DFT results

Calculations on TiPbBa₂O₆ [Fm-3m, no. 225] with PBE yield a volume per atom of 14.5 Å3/atom. With PBE, we obtain for ordered ZnTe₀.₅Se₀.₅ [P-4m2, no. 115] (-1% isotropic strain within the (100) plane) (remark: without LO-TO splitting) a highest phonon wavenumber at q = 0 (without LO–TO splitting) of 186 cm^-1. With PET-OMat-S (machine-learned potential), we obtain for cesium platinide [P6₃/mmc, no. 194] a C11 of 20.03 GPa, a C12 of 21.76 GPa, a C13 of 9.86 GPa, a C33 of 11.17 GPa and a C44 of 6.49 GPa. With PBE, we obtain for MnNaSb₄ [Pnma, no. 62] a magnetic moment per atom of 0.47 μ_B/atom. With MACE-MPA-0 (machine-learned potential), we obtain for In₂NbTaSe₄ [P-6m2, no. 187] a volume per atom of 24.3 Å3/atom. With PBE, we obtain for VNb₄N₅ [P-6m2, no. 187] (+2% biaxial strain in (0001), no Poisson relaxation) a D(E) averaged from about 0.2 eV below to about 0.2 eV above EF of 0.153 states/eV per atom. With Buckingham (force field), we obtain for anatase (titanium dioxide) (+1.6% isotropic strain within the (100) plane) a strain energy Es of 6.720 meV atom⁻¹ and a mean biaxial stress (tension positive) of 5.693 GPa. With HSE06@PBE, we obtain for an ultrathin sheet of HfZrS₂Se₂ a theoretical Eg (direct) of 1.712 eV. In experiments on unstrained Cu2O (cuprite, Pn-3m), the highest zone-centre phonon is 605 cm⁻¹ (single crystal, infrared reflectance with Kramers-Kronig transformation). Calculations on cuprite copper(I) oxide (+1% [111] uniaxial strain) with PBEsol (remark: without LO-TO splitting) yield a highest phonon wavenumber at q = 0 (without LO–TO splitting) of 657 cm^-1. With PBE, we obtain for ScY₂LaO₆ [P3m1, no. 156] a volume per atom of 13.9 Å3/atom. Calculations on WCr3O8 [Cmmm] (-1.6% biaxial strain in the (001) plane) with PBEsol yield a cell parameter a of 6.231 Å, a cell length b of 6.365 Å, a c of 5.929 Å, a crystallographic density Dx of 6.607 g cm⁻³, an average nearest-neighbor distance ⟨dNN⟩ of 1.903 Å and a shortest Cr–neighbor distance in the first coordination shell of 1.881 Å. Measurements on TiAl (L10 (γ), P4/mmm) find a formation enthalpy of -75.3 kJ/mol, or -0.39 eV/atom (298 K). With r2SCAN, we obtain for titanium aluminide [R-3m, no. 166] a heat of formation of -0.20 eV atom⁻¹.